AgZn₂BO₄ (I4̄2m)
functional: HSE
theoretical band gap: 2.15 eV

Y₂AgSe (Cmcm)
functional: HSE
theoretical band gap: 0.00 eV

Cu₃BeS₄ (I4̄2m)
functional: r²SCAN
theoretical band gap: 0.00 eV

cotunnite (lead chloride) (Pnma)
functional: HSE
theoretical band gap: 4.81 eV
measured: band gap 4.86 eV (probably a direct gap, at an unstated temperature, from optical spectra, on microcrystals embedded in NaCl)

Sr₃Ga₂O₆ (P2₁)
functional: DD-r2SCANH with spin-orbit coupling
theoretical band gap: 6.30 eV

Ba₂Sc₂O₅ (Ima2)
functional: HSE
theoretical band gap: 4.21 eV

Au₄Hg₉ (I4̄3m)
functional: r²SCAN
theoretical band gap: 0.00 eV

Rb₂Al₂Sb₂O₇ (P3̄m1)
functional: HSE
theoretical band gap: 4.64 eV